DFT results

compound  symmetry  system  functional  remark  result  experimental value
HfTi2CrC2N2  Cm  4 + 4 superlattice  PBEsol+DMFT  -  long-time d-shell moment in the paramagnet (maximum over sites) 1.846 μ_B; maximum instantaneous local moment of a d shell 2.490 μ_B  -
AgGaS2  P3m1  -  r2SCAN  -  m_e* 0.33 mₑ  -
Cd2Mg2SSe3  Cm  -  PET-OMAD-S (machine-learned potential)  -  B_0 50 GPa  -
FeCu3S4  P-43m  -  HSE06  -  calculated E_gap 0.00 eV  -
AmI3  P63/m  -  HSE06  doubtful  calculated E_gap 0.62 eV  -
AlNi2B2  Cmmm  -  PET-OMat-S (machine-learned potential)  -  formation energy per atom -0.20 eV atom⁻¹  -
HgCd2Se2Te  Imm2  -  GW (G0W0 from HSE06)  -  calculated E_gap 0.78 eV  -
Ga4P2SbAs  Pm  2 + 2 superlattice  PBEsol  -  formation energy per atom -0.25 eV atom⁻¹  -
VWB2  Imm2  -  r2SCAN-L  -  density of states within about 0.4 eV of the Fermi energy 0.492 states/eV per atom  -
SiP  -  two-dimensional crystal  LDA  -  ionization potential 6.20 eV  -
Al2PtIr  P-3m1  3 + 3 superlattice  r2SCAN  -  density of states within about 0.4 eV of the Fermi energy 0.288 states/eV per atom  -
Pt6Sr2BC  P4mm  2 + 2 superlattice  HSE06  -  density of states within about 0.4 eV of the Fermi energy 0.206 states/eV per atom  -
AlRe2V2W  Imm2  1 + 1 superlattice  r2SCAN+SOC  -  formation energy per atom -0.09 eV atom⁻¹  -
TiBr2I2  Cmmm  -  HSE06+D3  -  lattice constant a 8.602 angstrom; b lattice parameter 10.01 angstrom; c-axis length 3.925 angstrom; calculated density 4.536 g cm⁻³; average nearest-neighbour interatomic distance 2.554 angstrom; mean nearest-neighbour distance of Br 2.395 angstrom  -
Ni2WCrBa2As4  C222  1 + 1 superlattice  PBEsol+DMFT  -  long-time d-shell moment in the paramagnet (maximum over sites) 3.556 μ_B; maximum instantaneous local moment of a d shell 3.778 μ_B  -
GaAlFe2Mn4  Pmmm  2 + 2 superlattice  HSE06  -  density of states within about 0.4 eV of the Fermi energy 0.403 states/eV per atom; DOS spin polarization near E_F -36.15 %; largest local spin magnetic moment μ_spin 3.543 μ_B  -
Mo5Nb  C2/m  -  vdW-DF3-opt2  -  density of states within about 0.4 eV of the Fermi energy 0.570 states/eV per atom  -
ZrHf2N  Cmmm  -  r2SCAN  -  density of states within about 0.4 eV of the Fermi energy 0.489 states/eV per atom  -
Ni3Cu3Ti4  Cmmm  1 + 1 superlattice  r2SCAN  doubtful: it includes the strain energy of another functional's geometry  formation energy per atom -0.25 eV atom⁻¹  -
BaPbTi2S6  P4/mmm  1 + 1 superlattice  SCAN  -  density of states within about 0.4 eV of the Fermi energy 0.226 states/eV per atom  -
PbMgSeTe  P63mc  -  PBEsol  -  hole effective mass m_h* harmonically averaged over directions 0.585 mₑ  -
AlMgYLa  P4mm  -  TASK  -  density of states within about 0.4 eV of the Fermi energy 0.518 states/eV per atom  -
Al3Zr2  Fdd2  -  r2SCAN  -  lattice constant a 9.586 angstrom; b lattice parameter 13.94 angstrom; c-axis length 5.565 angstrom; calculated density 4.705 g cm⁻³; average nearest-neighbour interatomic distance 2.732 angstrom; mean separation ⟨d⟩ between zirconium and its 13 closest neighbors 3.104 angstrom  a = 9.601, b = 13.906, c = 5.574 Å (on the paper's own axes), density = 4.7 g/cm³ (X-ray density)
InHf2Mg  P4/mmm  -  r2SCAN  -  density of states within about 0.4 eV of the Fermi energy 0.766 states/eV per atom  -